AsGa3Sb2 (space group Imm2) | GGA-PBEsol | volume per atom 26.6 Å^3/atom
2H-Au, point defect Ag_Au, site fraction 1/36 | GGA-PBE (remark: doubtful) | substitutional energy -0.18 eV
RuTe2 (001) surface (space group Pa-3), 9.6 Å thick film | GGA-PBEsol | E_vac − E_VBM 4.84 eV
hexagonal GaTe (space group P6_3/mmc), freestanding sheet, 3-layer stack | r²SCAN+rVV10 | theoretical band gap 0.73 eV; vs experiment: GaTe (P63/mmc): smallest direct gap 1.45 eV (film, optical transmission)
ordered Al0.25In0.25Ga0.5Sb (space group Pm), point defect Te_Sb (next to 2 Al, 1 Ga and 1 In), 12.5% Te doping | DFT-LDA | theoretical energy gap between occupied and unoccupied states 0.000 eV
Mo4Se5S3 (space group Cm), Sb substituting for Mo (site 2 of 4), 1 in 8 | r²SCAN+D3(BJ) | total spin moment per cell 1 μB | highest spin moment of any atom 0.276 μB
AlGaO3 (11-20) surface (space group R3c), 9.8 Å thick film | GGA-PBEsol | specific surface energy 1.80 J/m2
AlBa4FeNb2O12 (space group Amm2) | RPBE (remark: doubtful: it includes the strain energy of another functional's geometry) | energy relative to the composition-weighted average of Ba2FeNbO6 and Ba2AlNbO6 in their Pmm2 forms -2.517 meV/atom